First-principles data

Compound; Space group; measured; Functional; Result
Co3Ni; C2/m; -; r2SCAN; on-site magnetic moment m_Ni 0.76 μ_B
Mn3Pd3Au2; Cmmm; -; r2SCAN; on-site magnetic moment m_Au 0.06 μ_B
V6FePt; Amm2; -; r2SCAN; "on-site magnetic moment m_Fe 2.58 μ_B; on-site magnetic moment m_Pt 0.09 μ_B"
La3Fe2O10; C2/m; -; r2SCAN+U; on-site magnetic moment m_Fe 2.55 μ_B
ScNiRhIn; F-43m; -; r2SCAN; "on-site magnetic moment m_Ni 0.39 μ_B; on-site magnetic moment m_Rh 0.22 μ_B"
Fe5B2; Cmmm; -; r2SCAN; on-site magnetic moment m_B -0.05 μ_B
Fe2Pt6Au; C2/m; -; r2SCAN; "on-site magnetic moment m_Fe 3.49 μ_B; on-site magnetic moment m_Au 0.07 μ_B"
Tl3Cu2CrF9; C2/m; -; r2SCAN+U; "on-site magnetic moment m_Cu 0.42 μ_B; on-site magnetic moment m_Cr 2.42 μ_B"
Na2CuRhF8; C2/m; -; r2SCAN+U; "on-site magnetic moment m_Cu 0.77 μ_B; on-site magnetic moment m_Rh 0.58 μ_B"
TlSr2PuBr8; P2/m; -; r2SCAN+rVV10; on-site magnetic moment m_Pu 4.80 μ_B
KSr2PuO6; P21/c; -; r2SCAN; on-site magnetic moment m_Pu 1.16 μ_B
Mn2Pd9Te; P4/mmm; -; r2SCAN; "on-site magnetic moment m_Mn 4.20 μ_B; on-site magnetic moment m_Te 0.05 μ_B"
Cs2LiGdBr6; Fm-3m; -; r2SCAN+rVV10; on-site magnetic moment m_Gd 6.96 μ_B
Rb2NiMnBr6; Fm-3m; -; r2SCAN+U+rVV10; "on-site magnetic moment m_Ni -1.59 μ_B; on-site magnetic moment m_Mn 4.47 μ_B"
ZrMn2Ni9; P4/mmm; -; r2SCAN; "on-site magnetic moment m_Zr -0.10 μ_B; on-site magnetic moment m_Mn 3.62 μ_B"
CrNi6Ir; I4/mmm; -; r2SCAN; "on-site magnetic moment m_Cr -2.49 μ_B; on-site magnetic moment m_Ir 0.35 μ_B"
Ti8FeRh3; P4/mmm; -; r2SCAN; on-site magnetic moment m_Fe 0.89 μ_B
NiCrF6; R-3; -; r2SCAN+U; "on-site magnetic moment m_Ni 1.77 μ_B; on-site magnetic moment m_Cr -1.63 μ_B"
Ti3Nb3Bi2; R32; -; r2SCAN; on-site magnetic moment m_Ti 0.37 μ_B
Ba3FeS5; Pnma; -; r2SCAN+rVV10; on-site magnetic moment m_Fe 3.17 μ_B
NiTi4O4(PO4)4; P21/c; -; r2SCAN+U; on-site magnetic moment m_Ni 1.77 μ_B
HfNb3Co8; P3m1; -; r2SCAN; on-site magnetic moment m_Hf -0.27 μ_B
HfVGa; Imma; -; r2SCAN; on-site magnetic moment m_Hf 0.15 μ_B
Tl2Cu3CrF12; C2/m; -; r2SCAN+U; on-site magnetic moment m_Cr 2.33 μ_B
Rb3Gd(PO4)2; P-3m1; -; r2SCAN; on-site magnetic moment m_Gd 6.86 μ_B
Fe4IrGa; P4/mmm; -; r2SCAN; "on-site magnetic moment m_Ir 0.85 μ_B; on-site magnetic moment m_Ga -0.11 μ_B"
CoMnSeO6; C2/c; -; r2SCAN+U; "on-site magnetic moment m_Co 0.03 μ_B; on-site magnetic moment m_Mn 3.49 μ_B"
InPuSn2Cl8; P-1; -; r2SCAN+rVV10; on-site magnetic moment m_Pu 4.72 μ_B
antiperovskite Co3PdN; -; Co3PdN (Pm-3m): ordered moment = 1.2 μB (film, for Co, magnetometry); r2SCAN; "on-site magnetic moment m_Co 1.74 μ_B; on-site magnetic moment m_Pd 0.24 μ_B; on-site magnetic moment m_N 0.14 μ_B"
Fr2KGdBr6; Fm-3m; -; r2SCAN+rVV10; on-site magnetic moment m_Gd 6.96 μ_B
Ba3MnMo2O9; C2; -; r2SCAN+U; "on-site magnetic moment m_Mn 4.16 μ_B; on-site magnetic moment m_Mo -0.46 μ_B"
Hf3Co2IrGa3; P-62m; -; r2SCAN; on-site magnetic moment m_Ir 0.20 μ_B